{"compound": "Lu2Zn3Si", "space_group": "Fmmm", "method": "PET-OMAD-S (machine-learned potential)", "lowest optical phonon at the zone centre (negative if imaginary) [cm⁻¹]": -52.87}
{"compound": "In3BP3As", "space_group": "P3m1", "method": "DFT-PBEsol", "formation energy [eV/atom]": 0.10}
{"compound": "B20 RuGe", "space_group": "P2_13", "method": "rev-vdW-DF2", "remark": "doubtful: the gap is so narrow that the bands may be crossed or inverted", "theoretical band gap [eV]": 0.12, "expt.": "band gap = 0.15 eV (B20 cubic, ceramic, electrical resistivity)"}
{"compound": "InSnCrH6", "space_group": "P-6m2", "method": "r²SCAN+rVV10", "remark": "without LO-TO splitting", "highest zone-center phonon [cm-1]": 1623}
{"compound": "NbAl4", "space_group": "I4/m", "method": "optB88-vdW", "theoretical band gap [eV]": 0.00}
{"compound": "UAgAl", "space_group": "P6_3/mmc", "method": "DFT-r2SCAN", "volume [Å³/atom]": 20.0}
{"compound": "Cr2Ir", "space_group": "Fd-3m", "system": "+0.5% biaxial strain in the (001) plane", "method": "DFT-PBEsol", "volume [Å³/atom]": 12.1}
{"compound": "La4As2SbBi", "space_group": "P2/m", "system": "-1.2% uniaxial strain along [100]", "method": "DFT-r2SCAN", "longest distance from As to its first shell of neighbours [Å]": 3.139, "mean transverse strain [%]": 0.354}
{"compound": "Ba2TaNbO7", "space_group": "Amm2", "method": "DFT-PBEsol", "volume [Å³/atom]": 14.6}
{"compound": "Bi2WO6", "space_group": "C2/m", "system": "[010] axis strained uniaxially by -4.5%", "method": "DFT-PBEsol", "electron effective mass [m_e]": 1.67}
{"compound": "CoRh6Au", "space_group": "P4/mmm", "method": "DFT-r2SCAN", "remark": "not the ground state", "density of states within about 0.4 eV of the Fermi level [states/eV per atom]": 1.334, "largest spin moment on one atom [μB]": 2.256}
{"compound": "Ga5BN5P", "space_group": "Cm", "method": "DFT-r2SCAN", "remark": "doubtful: the gap is so narrow that the bands may be inverted", "electron effective mass [m_e]": 0.20}